DFT results

According to HSE06, ordered InAs0.5Sb0.5 [I-42d, tetragonal] has a computed band-gap energy of 0.28 eV. Experimentally, InAs0.5Sb0.5 (alloy, zinc blende, F-43m) has a band gap of 0.11 eV (film, 5 K, magneto-infrared transmission). According to r²SCANh, Cs2SnF6 (cesium hexafluorostannate) [P-3m1, trigonal] has a computed band-gap energy of 7.54 eV.